Task: estimate the HSE06 hybrid DFT result for AlO₆Sn₂Ta (space group R3m).
Answer: volume 12 Å³ per atom

Task: estimate the GGA-PBEsol result for Ni4Be2H (space group P4/mmm).
Answer: volume 8 Å³ per atom

Task: estimate the r2SCAN+rVV10 result for BaH₆LaNa (space group P3).
Answer: volume 15 Å³ per atom

Q: What does r2SCAN meta-GGA give for In₈Sc (space group I4/mmm)?
A: The volume is 25 Å³ per atom.

Q: What does GGA-PBEsol give for IrSnTh (space group P6̄2m)?
A: The volume is 22 Å³ per atom.

Q: What does r2SCAN meta-GGA give for BrFRb (space group I4/mmm)?
A: The volume is 27 Å³ per atom.

Measurements on Nb2O5 (C2/c) find a volume of 11.91 Å³/atom (diffraction).
Q: What does r2SCAN meta-GGA give for Nb2O5 (space group C2)?
A: The volume is 14 Å³ per atom.

Q: What does r2SCAN meta-GGA give for C₈Rb (space group P6/mmm)?
A: The volume is 13 Å³ per atom.

Q: What does optB86b-vdW give for F₆I₂Mo (space group Fmm2)?
A: The volume is 21 Å³ per atom.

Task: estimate the r2SCAN meta-GGA result for RbB2F7 (space group C2).
Answer: volume 16 Å³ per atom

Task: estimate the r2SCAN+rVV10 result for Cs₂F₆Te (space group Fm3̄m).
Answer: volume 21 Å³ per atom

Task: estimate the r2SCAN meta-GGA result for AuO₄Re (space group P3₁21).
Answer: volume 18 Å³ per atom

Q: What does r2SCAN+rVV10 give for CF₂O₃Pb₂ (space group Cm)?
A: The volume is 14 Å³ per atom.

When HgLi (Pm-3m) is measured, the volume is 17.76 Å³/atom (diffraction).
Task: estimate the r2SCAN+rVV10 result for B2 HgLi.
Answer: volume 17 Å³ per atom

Experiment gives Ag2HgS2 (P21/c) a volume of 20.34 Å³/atom (diffraction).
Task: estimate the r2SCAN meta-GGA result for imiterite (Ag₂HgS₂) (space group P2₁/c).
Answer: volume 21 Å³ per atom

Q: What does GGA-PBEsol give for GeTeTi (space group P4/nmm)?
A: The volume is 19 Å³ per atom.

In the lab, ClFPb (P4/nmm) shows a volume of 20.40 Å³/atom (diffraction).
Task: estimate the GGA-PBEsol result for ClFPb (space group F4̄3m).
Answer: volume 23 Å³ per atom

Task: estimate the r2SCAN+rVV10 result for PrPd2In (space group P63/mmc).
Answer: volume 21 Å³ per atom

Q: What does r2SCAN meta-GGA give for Li₂Mo₂N₄Zn (space group P6₃mc)?
A: The volume is 9 Å³ per atom.

Q: What does GGA-PBEsol give for AlCu₄Li (space group F4̄3m)?
A: The volume is 13 Å³ per atom.

Q: What does r2SCAN+rVV10 give for F₁₂Hg₃Rb₂Sn₂ (space group C2/m)?
A: The volume is 17 Å³ per atom.

As measured, CaF4Zn (I41/a) has a volume of 13.00 Å³/atom (diffraction).
Q: What does r2SCAN meta-GGA give for scheelite-type CaF₄Zn?
A: The volume is 13 Å³ per atom.

When BiOI (P4/nmm) is measured, the volume is 24.16 Å³/atom (diffraction).
Task: estimate the r2SCAN+rVV10 result for BiOI (space group R-3m).
Answer: volume 25 Å³ per atom

Task: estimate the r2SCAN meta-GGA result for LiTi3O4 (space group Pm-3m).
Answer: volume 9 Å³ per atom

Task: estimate the r2SCAN+rVV10 result for Br₂InTl (space group Fm3̄m).
Answer: volume 31 Å³ per atom

Task: estimate the r2SCAN+rVV10 result for Cs₂H₆SiSn (space group R3m).
Answer: volume 20 Å³ per atom

Experimentally, LiO4Re (P-1) has a volume of 14.47 Å³/atom (diffraction).
Q: What does r2SCAN meta-GGA give for LiO₄Re (space group I4₁/a)?
A: The volume is 13 Å³ per atom.

Task: estimate the r2SCAN meta-GGA result for O₄PbPt₂ (space group Pnma).
Answer: volume 15 Å³ per atom

Q: What does r2SCAN+rVV10 give for H₄KPd (space group P4/mmm)?
A: The volume is 11 Å³ per atom.

Task: estimate the r2SCAN+rVV10 result for BNdPt₄ (space group P6/mmm).
Answer: volume 16 Å³ per atom

Q: What does r2SCAN meta-GGA give for InMg₂ (space group Pnma)?
A: The volume is 22 Å³ per atom.

Q: What does r2SCAN meta-GGA give for Al₂BeMgTe₅ (space group Cm)?
A: The volume is 31 Å³ per atom.